According to evGW0, α-Zn3P2 in P4_2/nmc (on the r2SCAN structure) has a computed direct gap Eg^dir of 1.29 eV. In the lab, it shows a band gap of 1.5 eV. At the PBE+D3 level, NaClO3 in P213 (remark: of the electrons alone, at long wavelengths) shows a refraction index of 1.55 and an optical birefringence of 0.000. In experiments on it, the refractive index is 1.515 (cubic, at 589 nm, 293 K). According to GGA-PBEsol, iseite (Mo3Mn2O8) has a Mn spin moment of 3.82 Bohr magnetons and a Mo spin moment of 0.02 Bohr magnetons. In experiments on it, the ordered moment is 4.3 μB (for Mn, 4.2 K, neutron powder diffraction). According to HSE, monoclinic SnCu2S3 (on the r2SCAN structure) has a computed direct gap Eg^dir of 0.58 eV. At the r²SCAN+U level, cubic CoKF3 shows a volume of 13.4 Å3/atom. In the lab, it shows a volume of 13.49 Å³/atom (diffraction). At the B3LYP level, alpha-Fe2O3 (remark: in its own antiferromagnetic order) shows a net magnetic moment μ of 0.00 Bohr magnetons per atom. Experiment gives it a saturation moment per atom of 0.002 μB (α (hematite), in a saturating field, along perpendicular to [111], weak ferromagnetic moment of canted antiferromagnet). At the B3LYP level, double perovskite AgTlCs2Br6 shows a computed Eg of 0.40 eV. Experiment gives it a band gap of 0.95 eV. At the AM05 level, γ′-Fe4N shows a lattice constant a of 3.677 angstrom. In the lab, it shows a = 3.797 Å (γ, powder, in multiphase product, ammonia at 400 C, X-ray diffraction). At the G0W0 and the Bethe-Salpeter equation, for the lowest exciton, which may be dark or indirect level, alpha-CsCl (on the r2SCAN+rVV10 structure) shows a computed optical band gap of 7.60 eV. In the lab, CsCl (Pm-3m) shows a band gap of 8.3 eV. According to LAK, Cu3SbSe4 in I-42m has a bulk elastic modulus of 56 GPa. According to optB88-vdW, NaIn(TeO3)2 in Pbca has a volume of 15.2 Å3/atom. As measured, NaIn(TeO3)2 (Pbca) has a volume of 14.96 Å³/atom (298 K, diffraction). According to HSE06, corrected for spin-orbit coupling, mixed-valence perovskite AuCsCl3 has a computed direct gap Eg^dir of 1.82 eV. At the optB86b-vdW, Reuss's bound, as under hydrostatic pressure level, calcite-type CdCO3 shows a bulk elastic modulus of 94 GPa. Experimentally, CdCO3 (R-3c) has a bulk modulus of 97 GPa. At the GGA-PBE level, TaCl4 in C2/m shows an enthalpy of formation of -1.35 eV per atom. Experiment gives it a formation enthalpy of -705 kJ/mol (monoclinic, 298 K). At the r²SCAN+rVV10 level, tongbaite (Cr3C2) shows a Cr spin moment of 1.58 Bohr magnetons and a C spin moment of 0.08 Bohr magnetons. At the RPBE level, GaHfPd2 in Fm-3m shows an enthalpy of formation of -0.70 eV per atom.